First-principles data

When ReSi (P213) is measured, the volume is 13.61 Å³/atom (diffraction). At the PBEsol level, FeSi-type ReSi shows a volume of 13.5 Å³/atom.